Simulation summary

1. MoSi2-type OsAl2: r2SCANh theoretical band gap 0.94 eV
2. perovskite TbScO3, on the r2SCAN structure: B3LYP (remark: 4f levels left out) theoretical band gap 6.59 eV; vs experiment: TbScO3 (Pnma): band gap = 5.61 eV (film, ellipsometry)
3. ilmenite NaBiO3: r2SCAN0 theoretical band gap 3.89 eV; vs experiment: band gap = 2.53 eV
4. Ag1 Te2 Tl1 in I-4m2: HSE06+D3 theoretical band gap 0.00 eV; vs experiment: Ag1 Te2 Tl1 (phase not stated): band gap = 0.6 eV
5. Pr2Te4O11 in C2/c, on the r2SCAN structure: G₀W₀@HSE06 (remark: 4f levels left out) theoretical band gap 5.74 eV
6. Ge3 Na1 P3 in Pmc21, on the r2SCAN structure: r2SCANh theoretical band gap 1.86 eV; vs experiment: optical gap = 2.06 eV (at an unstated temperature, by diffuse reflectance)
7. phase II CsNO3: r2SCAN+rVV10 theoretical band gap 3.99 eV
8. Ba5 Nb4 O15 in P-3m1: HSE06+D3 theoretical band gap 4.26 eV; vs experiment: band gap = 3.85 eV (layered perovskite)
9. alpha-Sr3(PO4)2: r2SCANh theoretical band gap 7.38 eV
10. Ba1 I4 O12 Pd1 in P1: DFT-HSE06 theoretical band gap 3.94 eV; vs experiment: band gap = 1.97 eV (UV-vis diffuse reflectance)
11. Br5 Pb2 Rb1 in I4/mcm, on the r2SCAN+rVV10 structure: DFT-HSE06 theoretical band gap 3.82 eV; vs experiment: optical gap = 3.47 eV (polarized optical absorption edge)
12. Cd1 Cs1 In1 Te3 in C2/c, on the r2SCAN+rVV10 structure: r2SCAN with spin-orbit coupling theoretical band gap 1.51 eV; vs experiment: band gap = 1.78 eV (direct)
13. Cl2 Nb1 S2 in C2/m: BEEF-vdW theoretical band gap 1.53 eV; vs experiment: band gap = 1.89 eV (single crystal, 298 K, indirect, optical absorption)
14. triclinic RuP4, on the r2SCAN structure: QSGW theoretical band gap 1.79 eV; vs experiment: band gap = 0.64 eV (h, triclinic, powder, 400 to 550 K, thermal gap, twice the resistivity activation energy, resistivity vs temperature)
15. Cd1 Cu1 O6 Se2 in P21/c, on the r2SCAN structure: LC-ωPBE theoretical band gap 9.23 eV
16. Tl3AsS4 in Pnma, on the r2SCAN+rVV10 structure: CAM-B3LYP theoretical band gap 4.80 eV; vs experiment: band gap = 1.8 eV